First-principles data

We ran DFT (r2SCAN) on Zn4AuHf5 [P4/mmm, no. 123] (remark: metallic, and in good metals electrons carry most of the heat) and found that its bulk over shear modulus is 2.94, its longitudinal sound speed is 3.90 km/s, its transverse sound speed is 1.89 km/s, its mean sound speed is 2.12 km/s, its Debye temperature is 241 K and its minimum lattice thermal conductivity is 0.62 W/(m K).

We ran DFT (r2SCAN) on Zn3YRb2F12 [R-3m, no. 166] and found that its mean Bader basin volume (Rb) is 30.5 Å³, its mean Bader basin volume (Y) is 12.5 Å³, its mean Bader basin volume (Zn) is 7.8 Å³ and its mean Bader basin volume (F) is 15.7 Å³.

When C3H4N4O2 [P21/c, no. 14] is calculated with r2SCAN+SOC, the valence spin splitting is 0.00 meV, the valence spin splitting coefficient α is 0.00 eV Å, the conduction spin splitting is 0.00 meV and the conduction spin splitting coefficient α is 0.00 eV Å.

We ran DFT (r2SCAN) on Ag5DyF8 [I-4, no. 82] and found that its electron density of states mass is 0.49 m_e, its effective density of conduction states at 300 K is 8.7e+18 per cm³, its distance to the next conduction band is 4.27 eV, its hole mass is 6.3 m_e, its hole density of states mass is 11 m_e and its effective density of valence states at 300 K is 9.2e+20 per cm³.

We ran DFT (r2SCAN) on PdNiLa [P-6m2, no. 187] and found that its resistivity times mean free path along worst axis is 19.6 ×10⁻¹⁶ Ω m².

We ran DFT (r2SCAN) on TiLi2OS2 [P21/c, no. 14] and found that its electrons per atom (filled shells, Ti 3d) is 2.4, its band centre from the valence band top (filled shells, Ti 3d) is -2.91 eV, its electrons per atom (filled shells, O 2p) is 4.9, its band centre from the valence band top (filled shells, O 2p) is -4.00 eV, its electrons per atom (filled shells, S 3p) is 4.9 and its band centre from the valence band top (filled shells, S 3p) is -1.41 eV.

We ran r2SCAN+rVV10 on La3BSe6 [Cmc21, no. 36] and found that its energy above hull is 118 meV/atom, its cohesive energy is 5.25 eV/atom and its density is 5.40 g/cm³.

We ran hybrid DFT (HSE06) on PdCo2CsBr8 [R-3, no. 148] and found that its computed band gap is 1.01 eV.

When Ni3Bi2S2 [C2/m] is calculated with DFT (r2SCAN), the states at Fermi level with spin-orbit coupling is 0.39 per eV per atom.

We ran r2SCAN+U+rVV10 on Cr2ZnF12 [P-1, no. 2] and found that its mean electron mass is 12.00 m_e.

We ran DFT (r2SCAN) on YNaO2 [R-3m, no. 166] and found that its volume is 13.8 Å³/atom. Experiment gives YNaO2 (C2/c) a volume of 13.62 Å³/atom (diffraction).

We ran r2SCAN+rVV10 on RbCsGeTeS2 [C2/m, no. 12] and found that its volume is 36.3 Å³/atom.